Calculated properties

crystal	symmetry	expt.	method	remark	result
tetragonal Ca2MgPd4P3	P-4m2	-	r²SCAN	-	C11 146 GPa; C12 72.3 GPa; C13 91.1 GPa; C33 153 GPa; C44 36.0 GPa; C66 40.8 GPa
monoclinic CoPt3	C2/m	Co0.25Pt0.75 (Pm-3m): saturation moment per atom 0.7 μB	r²SCAN	-	magnetization M 0.8 μ_B/atom
SrMnNpO5	P-1	-	r2SCAN+U	-	heat of formation -3.0 eV atom⁻¹
orthorhombic SrMnPu2N4	Cmcm	-	r²SCAN	-	average Bader volume of Sr 18.0 Å³; average Bader volume of Mn 10.2 Å³; average Bader volume of Pu 17.1 Å³; average Bader volume of N 14.8 Å³
monoclinic NbVPd4	C2/m	-	r²SCAN	metallic, and in good metals electrons carry most of the heat	bulk modulus divided by modulus of rigidity 2.71; vl 5.22 km s⁻¹; speed of sound (transverse waves) 2.60 km s⁻¹; average sound velocity 2.91 km s⁻¹; Debye characteristic temperature 351 K; κph,min 0.95 W/(m·K)
monoclinic CuCoF6	C2/m	-	r2SCAN+U+rVV10	-	C11 221 GPa; C12 12.5 GPa; C13 113 GPa; C22 45.0 GPa; C23 15.4 GPa; C33 190 GPa
triclinic RbMoH2Cl8	P-1	-	r2SCAN+U+rVV10	-	mean combined spin moment of each Mo atom and the polarization it induces 1 Bohr magnetons
monoclinic Cs2NbBr4F2	C2/m	-	r2SCAN+rVV10	-	modulus of the niobium nuclear quadrupole coupling e²Qq/h 42.1 MHz; highest nuclear quadrupole resonance frequency of niobium 7.00 MHz; principal EFG component Vzz at the F site 1.66 ×10²¹ V/m²; EFG asymmetry parameter η at the F site 0.24
trigonal WSeS	P-3m1	-	r2SCAN+rVV10	-	conduction-band density-of-states effective mass 1.8 m_e; effective density of states for electrons at T = 300 K 6.1e+19 cm^-3; energy separation to the next conduction band 0.59 eV; hole eff. mass 0.83 m_e; hole DOS effective mass 0.84 m_e; valence band effective density of states Nv at 300 K 1.9e+19 cm^-3
rhombohedral Zr2AsP	R3m	-	r²SCAN	-	C11 218 GPa; C12 76.8 GPa; C13 95.2 GPa; C33 240 GPa; C44 107 GPa; C14 -17.7 GPa
hexagonal Nd5CuBi3	P6_3/mcm	-	r2SCAN+rVV10	-	occupation n_6p per Bi atom 3.6; centre of gravity of the occupied Bi 6p states with respect to the Fermi energy -2.58 eV
La6Bi2ON	Fm-3m	-	r2SCAN+rVV10	-	DOS at the Fermi level (SOC included) 0.89 per eV per atom